Crystal, Space group, measured, Theory, Result
SnInTe, R-3m, -, vdW-DF3-opt2, net moment 0.00 μB/atom
BaSb2O4, C2/m, -, r2SCAN meta-GGA, density-of-states mass of the electrons 1.80 mₑ; electron mass in the lightest direction 0.73 mₑ; electron mass in the heaviest direction 4.12 mₑ; electrons' distance to the next band at their edge 0.45 eV; density-of-states mass of the holes 6.17 mₑ; hole mass in the lightest direction 0.60 mₑ
PdCaSb, F-43m, -, r2SCAN meta-GGA, least plasma energy over polarisations 4.68 eV; share of sunlight that a flat surface absorbs 51 %; plasmonic quality −ε1/ε2 at 633 nm 0.00; reflectance at 633 nm 6 %; transmittance of daylight through a film 10 nm thick 77 %; contrast of the reflectance between polarisations at 633 nm 0 points
VSbO4, Pna21, -, r²SCAN+rVV10, energy of formation -2.11 eV/atom
CuLaSrS3, Pnma, -, HSE06 hybrid DFT, net moment 0.00 μB/atom
Mo6AgSe8 Chevrel phase, -, -, r²SCAN+rVV10, "spin polarisation of the current, negative for the minority spin 0.0 %; root-mean-square Fermi velocity 1.60 10⁵ m/s; lowest plasma frequency of any direction 1.47 eV; resistivity times mean free path 39.2 10⁻¹⁶ Ω m²; resistivity times mean free path, along the best axis 36.2 10⁻¹⁶ Ω m²; resistivity times mean free path, along the worst axis 41.0 10⁻¹⁶ Ω m²"
KSnCl3, R3c, -, DFT (PBEsol), theoretical least direct gap 2.36 eV
rutile magnesium difluoride, -, "formation enthalpy = -1102 kJ/mol, or -3.8088 eV/atom (sellaite, 298.15 K)", DFT (PBEsol), energy of formation -3.53 eV/atom
AgBa2S2I2, I4/mmm, -, r2SCAN meta-GGA, phonon-limited resistivity at 300 K 47.2 μΩ cm
orthorhombic cobalt ditelluride, Pnnm, volume = 21.60 Å³/atom (diffraction), r²SCAN+rVV10, volume 22.0 Å³/atom
ThNd2N3, Immm, -, "PBEsol, quasi-harmonic to first order", mean linear thermal expansion at 300 K by PBEsol 7.5 10⁻⁶/K; mean linear thermal expansion from 300 to 1000 K by PBEsol 8.2 10⁻⁶/K; mean Grüneisen parameter at 300 K by PBEsol 1.65; thermal pressure coefficient at 300 K by PBEsol 3.62 MPa/K
WGe2, I4/mmm, -, "phonons alone in r²SCAN, at 300 K", mean free path of electrons at 300 K 14.9 nm